formula & space group & method & calculated bandgap energy [eV] & experimental value \\
\hline
As4Ge5 & P2_1/m & DFT-HSE06 & 1.92 & - \\
Hf2Te & I4/mmm & DFT-r2SCAN & 0.00 & - \\
CsCuPo3Th & Cmcm & DFT-HSE06 & 1.41 & - \\
2H-MoTe2 & P6_3/mmc & DFT-HSE06 & 1.36 & band gap = 0.88 eV (2H, 300 K, infrared measurement at ambient conditions) \\
CaF48Mg7PbSi7 & R3 & DFT-HSE06 & 6.32 & - \\
S3SeZn4 & P-43m & G0W0 with spin-orbit coupling & 3.30 & - \\
Ba2Se4Si & Pnma & DFT-HSE06 & 3.03 & - \\
Ga2TeSe & R3m & HSE06+D3 & 1.11 & GaTe0.5Se0.5 (alloy, monoclinic, C2/m): band gap = 1.8 eV (nanostructure, photoluminescence) \\